Calculated properties

r2SCAN run on NbS (P-6m2) finished: enthalpy of formation = -1.08 eV per atom
PBE run on intermetallic CoFe (R-3m), started as R-3m finished: volume = 11.4 Å³/atom [lab value: CoFe (Pm-3m): volume = 11.66 Å³/atom (diffraction)]